At the DFT (PBEsol) level, AlBN2 (space group Pmma) (remark: doubtful: it includes the strain energy of another functional's geometry) shows a heat of formation of -0.86 eV per atom. At the DFT (PBE) level, Bi4P2Te5Se (space group P3m1) (remark: doubtful: it includes the strain energy of another functional's geometry) shows a heat of formation of -0.03 eV per atom. At the r2SCAN meta-GGA level, SeTeZr (space group R3m, #160) (using the MoSeTe cell parameters) shows a density of states within about 0.2 eV of the Fermi energy of 0.812 states/eV per atom and an average Fermi velocity of 3.410 10⁵ m/s. At the GW (G0W0@LDA) level, 2H-WS2 (space group P63/mmc) shows a calculated energy gap of 1.46 eV. Experimentally, it has a band gap of 1.35 eV (indirect). According to DFT (PBEsol), NaV2O5 (space group Pmmn) (at 6 GPa) has a net magnetic moment μ of 0.02 Bohr magnetons per atom. At the PBE+D3(BJ) level, AlIn5As6 (space group Cm) (+2% uniaxial strain along [010]) (remark: doubtful: the gap is so narrow that the bands may be crossed or inverted) shows a calculated E_g^dir of 0.042 eV. According to DFT (PBEsol), N5VW4 (space group I4/m, #87) (under 3 GPa pressure) has a calculated energy gap of 0.00 eV. At the DFT (PBEsol) level, AuGa2 (space group Fm-3m) shows a mean atomic volume of 18.8 Å^3/atom. In experiments on it, the volume is 18.57 Å³/atom (diffraction). At the PBE0 level, GeSn (space group P63mc, #186) shows a calculated E_g^dir of 0.275 eV. At the SCAN level, FeNbS4 (space group P-6m2, #187) shows a calculated energy gap of 0.00 eV. According to r2SCAN+rVV10, CdI2-type HfSe2 (remark: without LO-TO splitting) has a top zone-centre optical mode of 222 cm^-1. According to DFT-LDA, AlInN2 (space group P3m1, #156) (biaxial ε_∥ = +2%, (10-10) plane) has a calculated E_g^dir of 0.883 eV. As measured, Al0.5In0.5N (alloy, wurtzite, P63mc) has an optical gap of 2.56 eV (film, sputtered on sapphire, degenerate n-type 10^20-10^21 cm-3, Burstein-Moss shifted). At the DFT (PBE) level, CdSSeZn (space group P3m1, #156) shows a Voigt–Reuss–Hill shear modulus of 20.06 GPa, an isotropic Young's modulus in the Voigt–Reuss–Hill (VRH) scheme of 53.36 GPa, an elastic stiffness coefficient c11 of 75.04 GPa, an elastic stiffness coefficient c12 of 38.50 GPa and an elastic stiffness coefficient c13 of 35.41 GPa. At the DFT (PBEsol) level, MgZn3O4 (space group P3m1) (-2.4% biaxial strain in the (11-20) plane) shows a mean atomic volume of 11.6 Å^3/atom. According to LAK, a two-dimensional (2D) nanosheet of MoSe2 has a conduction band minimum below the vacuum level of 4.08 eV. At the r2SCAN meta-GGA level, Ge4O14Pb3V2 (space group P321, #150) shows a highest spin magnetic moment among all atomic sites of 1.790 μB. According to WC, a sheet of WMo3SSe7 has a harmonic average of the effective mass of holes over crystal directions of 0.547 m_e. At the DFT (PBEsol) level, CoF4K2 (space group I4/mmm, #139) (using the K2MnF4 cell parameters) shows a net magnetic moment μ of 0.00 Bohr magnetons per atom. According to RPBE, C2SiTi (space group P3m1, #156) (+4.5% uniaxial deformation along [1-100]) has a calculated energy gap of 1.02 eV. According to DFT (PBEsol), 3C-SiC (space group F-43m) has a mean atomic volume of 10.4 Å^3/atom. When it is measured, the volume is 10.35 Å³/atom (diffraction). According to r2SCAN meta-GGA, CSiTaTi (space group R3m, #160) has a density of states within about 0.2 eV of the Fermi energy of 0.554 states/eV per atom and an average Fermi velocity of 4.681 10⁵ m/s. At the DFT-LDA level, O4SiSn (space group C2/m, #12) shows an effective mass of electrons of 0.54 m_e. At the DFT (PBEsol) level, Sr2Pd5Cd5 (space group P-6m2) (+1.2% biaxial strain in the (0001) plane) shows a mean atomic volume of 21.1 Å^3/atom. At the PET-MAD-S 1.6+D3(BJ) (machine-learned potential) level, F8SbTa (space group Cmmm, #65) (remark: without LO-TO splitting) shows a top zone-centre optical mode of 699 cm^-1. According to PET-OMat-S (machine-learned potential), CsInCl4 (space group P42/nmc) (-0.75% biaxial strain in the (001) plane) has a strain energy per atom of 0.179 meV per atom and an average in-plane stress (σ_xx + σ_yy)/2 (tensile > 0) of -0.096 GPa. According to DFT-LDA, Sb3ScSeTe5 (space group Cm, #8) has a mean atomic volume of 29.7 Å^3/atom. According to DFT (PBEsol), IrRu (space group P4/mmm, #123) has a calculated energy gap of 0.00 eV. At the CHGNet 0.3.0 (machine-learned potential) level, BiLa2O6Ti (space group R3, #146) shows a frequency of the lowest Γ-point optical mode (negative values denote imaginary frequencies) of 83.71 cm^-1. According to DFT (PBEsol), B2 AuZn (space group Pm-3m, #221) (under 10 GPa pressure) has a mean atomic volume of 14.4 Å^3/atom. When AuZn (Pm-3m) at ambient pressure is measured, the volume is 15.58 Å³/atom (diffraction). At the PBE+U level, CoF4KLi (space group P63, #173) shows a highest spin magnetic moment among all atomic sites of 2.750 μB. At the DFT-LDA level, Ge2Ni2Sr (space group I4/mmm, #139) (+2% uniaxial deformation along [001]) shows a density of states within about 0.2 eV of the Fermi energy of 0.643 states/eV per atom, a strain energy per atom of 1.434 meV per atom and a uniaxial stress σ (positive in tension) of 1.326 GPa. According to DFT (PBE), L12 Fe3Ni (space group Pm-3m, #221) has a crystallographic density D_x of 8.099 g cm⁻³, a mean nearest-neighbour (NN) spacing of 2.541 Å, a lattice parameter a of 3.593 Å and an average distance from the Ni site to its 12 nearest neighbors of 2.541 Å.